We ran MACE-MPA-0 (machine-learned potential) on TlInTe5 in I-4 and found that its bulk elastic modulus is 14 GPa. We ran PET-OMat-S (machine-learned potential) on Si substituting for P in Li2PNO2 in Cmc21 (1 in 6) and found that its substitutional energy is 0.55 eV. When BiSbTeSe2 (alloy, R-3m) is measured, the bulk modulus is 46.5 GPa (high-pressure X-ray diffraction). When BiSbTeSe2 in R3m is calculated with LDA, the bulk elastic modulus is 45 GPa. When Al4SbP3 in P-43m is calculated with HSE, the calculated band gap is 1.22 eV. When the (001) surface of wolframite indium orthotantalate in P2/c (10.4 Å thick film) is calculated with GGA-PBE, the EA is 4.09 eV. When As incorporated on the Te sublattice (As_{Te}) in WMoS3Te in P3m1 (1 of 4 replaced) is calculated with PBE+rVV10L, the calculated electronic gap between occupied and empty levels is 0.000 eV. We ran r²SCAN on the (100) surface of WMo2 in Fmmm (7.8 Å thick film) and found that its workfunction is 4.05 eV. When a neutral Li interstitial in α-quartz SiO2 in P3121 (27-atom cell) is calculated with GGA-PBEsol, the displacement d_max of the most displaced host atom is 0.180 angstrom. We ran vdW-DF on the (110) surface of CoNiB in Fmmm (7.1 Å thick film) and found that its workfunction is 4.62 eV. We ran r²SCAN on CdZn2Te3 in I-4m2 and found that its mean atomic volume is 30.7 Å^3/atom. We ran PET-MAD-S 1.6+D3(BJ) (machine-learned potential) on Cu2WS2Se2 in Cmm2 and found that its wavenumber of the lowest-lying optical phonon at the Brillouin zone centre (negative if imaginary) is 81.74 1/cm. We ran GGA-PBEsol on the (10-10) surface of Ta2NbC3 in P-3m1 (5.4 Å film) and found that its γ_surf is 3.64 J m-2. We ran GGA-PBE on neutral antisite Ge on the Zr sublattice (Ge_{Zr}) in ZrTiGe2 in Pmma (32 atoms per supercell, pure elements as reference) (remark: doubtful: it includes the strain energy of another functional's geometry) and found that its ΔEf is 2.33 eV. We ran r²SCAN on the (110) surface of HfSnO4 in I41md (9.6 Å thick film) and found that its ionisation energy is 8.16 eV. We ran LAK on the (010) surface of marcasite-type OsP2 in Pnnm (14.7 Å film) (remark: doubtful: it includes the strain energy of another functional's geometry) and found that its γ_surf is 1.67 J m-2. We ran MACE-MPA-0 (machine-learned potential) on cubic barium plumbate and found that its bulk elastic modulus is 97 GPa. We ran r²SCAN+SOC on the (100) surface of TiWO4 in I-4m2 (7.8 Å thick film) (remark: doubtful: it includes the strain energy of another functional's geometry) and found that its γ_surf is 0.99 J m-2. When the (11-20) surface of ScAlN2 in P3m1 (5.0 Å thick film) is calculated with GGA-PBEsol, the ionisation energy is 4.34 eV. When Al0.75Ga0.25N (alloy, wurtzite, P63mc) is measured, the band gap is 5.25 eV (film, 300 K, deep-UV photoluminescence). When Pb incorporated on the Ga sublattice (Pb_{Ga}) in GaAl3N4 in P-42m (1-in-4 doping, with -3% equibiaxial strain parallel to (001)) is calculated with HSEsol, the calculated largest spacing between adjacent energy levels near the Fermi level is 2.377 eV, the calculated electronic gap between occupied and empty levels is 0.662 eV, the net spin magnetic moment per cell is 0.981 μ_B and the largest on-site spin moment is 0.149 μ_B. When Cs3TlSn2Cl12 in P-4m2 is calculated with r²SCAN+rVV10, the formation energy referenced to the Fm-3m phases of Tl2SnCl6 and Cs2SnCl6 is 3.138 meV atom⁻¹. When the (10-10) surface of C14 HfAl2 (4.5 Å thick film) is calculated with GGA-PBEsol, the γ_surf is 1.84 J m-2. When a freestanding sheet of rhombohedral tungsten disulphide (2 layers thick) is calculated with rev-vdW-DF2, the cleaving energy is 0.38 J m-2. We ran GGA-PBE on neutral Li in an interstitial position (Li_{i}) in TaSiC2 in R3m (28 atoms per supercell, pure elements as reference) and found that its ΔEf is 0.13 eV. We ran rVV10 on a freestanding sheet of Pb2Sn2S3Se3 in C2/m (1-layer) and found that its density of states N(E) averaged over approximately EF ± 0.2 eV is 0.574 states/eV per atom. We ran r²SCAN+rVV10 on the (001) surface of TiGe2O6 in C2 (11.6 Å thick film) and found that its ionisation energy is 8.73 eV. We ran GGA-PBE on the (10-10) surface of TaGeC2 in P63mc (11.3 Å film) (remark: doubtful: it includes the strain energy of another functional's geometry) and found that its γ_surf is 1.65 J m-2. We ran MACE-MPA-0+D3(BJ) (machine-learned potential) on Zn incorporated on the Ga sublattice (Zn_{Ga}) in luzonite-type Ga3InP4 (1 of 12 replaced) and found that its substitutional energy is 0.20 eV. We ran PET-OMAD-S (machine-learned potential) on a neutral Al vacancy (site 3 of 3) in MoAl5 in P6322 (36-atom cell, Al-rich) and found that its ΔEf is 1.61 eV. We ran LDA on L12 Mg3Sn (remark: doubtful) and found that its density of states N(E) averaged over approximately EF ± 0.4 eV is 0.428 states/eV per atom. We ran SevenNet-0 (machine-learned potential) on the (0001) surface of α-quartz BeF2 in P3121 (8.7 Å film) and found that its γ_surf is 0.78 J m-2. When the (100) surface of ErRuNiSi2 in I-4m2 (4.0 Å film) is calculated with GGA-PBE, the workfunction is 4.23 eV. We ran GGA-PBE on TaNb2Co3Ge2Si in Amm2 (remark: doubtful: it includes the strain energy of another functional's geometry) and found that its formation energy referenced to the P-62m phases of Nb3Co3Ge2Si and Ta3Co3Ge2Si is -0.851 meV atom⁻¹.